Calculated properties

At the SevenNet-l3i5 (machine-learned potential) level, RuMoSr₂Ba₂O₈ (space group Amm2) (biaxial ε_∥ = -1%, (001) plane) shows an atomic volume of 15.2 Å³ per atom.
At the PET-MAD-S 1.6 (machine-learned potential) level, K<sub>2</sub>PbWF<sub>12</sub> (space group No. 65) shows a formation energy of -2.71 eV atom⁻¹.
According to MS2, GaAlCO (space group No. 156) (at 15 GPa) (remark: doubtful: the average over energy may be far from the value at the Fermi level itself, and can even change the other way) has an average DOS within approximately ±0.2 eV of the Fermi level of 0.080 states/eV per atom.
At the GGA-PBE level, SnHfSi<sub>2</sub>O<sub>8</sub> (space group No. 47) (remark: without LO-TO splitting) shows an ω<sub>max</sub>(Γ) of 899 1/cm.
According to PET-MAD-S 1.6 (machine-learned potential), Ge<sub>3</sub>Sn<sub>3</sub>N<sub>8</sub> (space group No. 174) ((0001)-plane biaxial strain: +1.2%) has a strain energy of 3.295 meV/atom and a ⟨σ<sub>∥</sub>⟩ (tension positive) of 3.087 GPa.
At the PET-OMat-S (machine-learned potential) level, alpha-gallium sesquioxide (space group No. 167) ((0001)-plane biaxial strain: +2.4%) shows an atomic volume of 10.4 Å³ per atom. Measurements on unstrained Ga2O3 (C2/m) find a volume of 10.44 Å³/atom (273 K, diffraction).
According to GGA-PBE, lithium chloride (space group No. 216) (remark: without LO-TO splitting) has an ω<sub>max</sub>(Γ) of 306 1/cm. Experiment gives LiCl (Fm-3m) a highest zone-centre phonon of 201 cm⁻¹ (film, far-infrared transmission).
According to PBE+D3, In<sub>3</sub>GaSe<sub>2</sub>S<sub>2</sub> (space group No. 156) has an electron effective mass m* of 0.11 mₑ.